Calculated properties

r2SCAN gives corundum-type Mg4Ta2O9 (space group No. 165) (+1.5% biaxial strain in the (11-20) plane) a length of lattice vector a of 5.196 Å, a lattice parameter c of 14.24 Å, a D_calc of 6.095 g/cm3, a ⟨d_NN⟩ of 1.968 Å, a shortest Ta nearest-neighbour distance of 1.904 Å and a distance from Ta to its farthest first-shell neighbor of 2.139 Å. As measured, unstrained Mg4Ta2O9 (Nb2Mn4O9 type, P-3c1) has a = 5.17, c = 14.143 Å. r2SCAN gives rhombohedral Cs2LiInCl6 (space group No. 166) (-1.6% biaxial strain in the (0001) plane) a length of lattice vector a of 7.219 Å, a lattice parameter c of 36.57 Å, a D_calc of 3.624 g/cm3, a ⟨d_NN⟩ of 2.745 Å, a shortest In nearest-neighbour distance of 2.522 Å and a distance from In to its farthest first-shell neighbor of 2.526 Å. Measurements on unstrained Cs2LiInCl6 (R-3m) find a = 7.318, c = 36.24 Å (diffraction). PBE+U gives orthorhombic FeNb2VO8 (space group No. 44) a length of lattice vector a of 6.723 Å, a b of 6.728 Å and a lattice parameter c of 6.164 Å. PBEsol predicts that monoclinic Zn2GeSiN4 (space group No. 7) (+1.5% biaxial strain in the (010) plane) has a length of lattice vector a of 5.186 Å, a b of 5.292 Å, a lattice parameter c of 8.243 Å, a D_calc of 5.421 g/cm3, a ⟨d_NN⟩ of 1.844 Å and a shortest Zn nearest-neighbour distance of 2.036 Å. PBEsol gives tetragonal WMoO6 (space group No. 85) (+1.2% biaxial strain in the (001) plane) a length of lattice vector a of 5.250 Å, a lattice parameter c of 7.962 Å, a D_calc of 5.687 g/cm3, a ⟨d_NN⟩ of 1.808 Å, a shortest O nearest-neighbour distance of 1.714 Å and a distance from O to its farthest first-shell neighbor of 1.902 Å. PBE predicts that VNbO4 (space group P-421m) (spins ferromagnetic) has a length of lattice vector a of 4.723 Å, a lattice parameter c of 5.978 Å, a D_calc of 5.176 g/cm3 and a ⟨d_NN⟩ of 1.983 Å. PBE gives orthorhombic Rb7CrP4 (space group No. 31) a length of lattice vector a of 10.51 Å, a b of 9.473 Å and a lattice parameter c of 8.506 Å. PBE predicts that Ta2NbAsO10 (space group Pm) (at 20 GPa) has a length of lattice vector a of 3.783 Å, a b of 3.667 Å, a lattice parameter c of 12.49 Å, a D_calc of 6.612 g/cm3, a ⟨d_NN⟩ of 1.825 Å and a shortest Nb nearest-neighbour distance of 1.806 Å. PBE gives hexagonal HfC (space group No. 186) (-0.5% biaxial strain in the (0001) plane) a length of lattice vector a of 3.646 Å, a lattice parameter c of 10.93 Å, a D_calc of 10.06 g/cm3, a ⟨d_NN⟩ of 2.159 Å, a shortest C nearest-neighbour distance of 2.140 Å and a distance from C to its farthest first-shell neighbor of 2.203 Å. When unstrained HfC (fcc, Fm-3m) is measured, the density is 12.2 g/cm³ (pyrolytic deposit). rVV10 predicts that trigonal Ga4TeSe3 (space group No. 156) (+1.5% uniaxial strain along [11-20]) has a length of lattice vector a of 3.936 Å, a lattice parameter c of 16.21 Å, a D_calc of 4.868 g/cm3, a ⟨d_NN⟩ of 2.523 Å, a shortest Te nearest-neighbour distance of 2.658 Å and a distance from Te to its farthest first-shell neighbor of 2.664 Å. PBE gives delafossite CuAlO2 (space group No. 166) a length of lattice vector a of 2.882 Å, a lattice parameter c of 17.09 Å, a D_calc of 4.964 g/cm3 and a ⟨d_NN⟩ of 1.891 Å. Experiment gives CuAlO2 (R-3m) a = 2.858, c = 16.929 Å (powder X-ray diffraction) and a density of 5.104 g/cm³ (rhombohedral, X-ray). r2SCAN gives rhombohedral LiNbS3 (space group No. 161) (-1.5% biaxial strain in the (0001) plane) a length of lattice vector a of 6.204 Å, a lattice parameter c of 17.24 Å, a D_calc of 3.399 g/cm3, a ⟨d_NN⟩ of 2.340 Å, a shortest Nb nearest-neighbour distance of 2.299 Å and a distance from Nb to its farthest first-shell neighbor of 2.299 Å.